Computed values

Formula  Symmetry  System  experimental value  Method  Result
PdBr2  C2/c  -  volume 27.39 Å³/atom (diffraction)  LDA  mean atomic volume 24.2 Å^3/atom
α-Zr  -  -  volume 23.28 Å³/atom (diffraction)  revPBE  mean atomic volume 23.8 Å^3/atom
cubic ScTaRu$_{2}$  Fm$\bar{3}$m, #225  -  -  GGA-PBE  theoretical energy gap 0.00 eV
tetragonal Fe$_{6}$NiPt  P4/mmm, #123  1:1 superlattice  -  GGA-PBEsol  mean atomic volume 11.8 Å^3/atom
ordered AlSe$_{0.5}$S$_{0.5}$  -  isolated sheet  -  r2SCAN+D4  theoretical minimum direct band gap 3.076 eV
rhombohedral Bi$_{2}$ScFeO$_{6}$  R3, #146  1:1 superlattice  -  LDA  mean atomic volume 12.7 Å^3/atom
NbWCN  Pmm2  -  -  LDA  average DOS within approximately ±0.4 eV of the Fermi level 0.159 states/eV per atom
orthorhombic ordered Zr$_{0.5}$Ti$_{0.5}$TaW  Pmna, #53  2:2 superlattice  -  GGA-PBEsol  mean atomic volume 17.6 Å^3/atom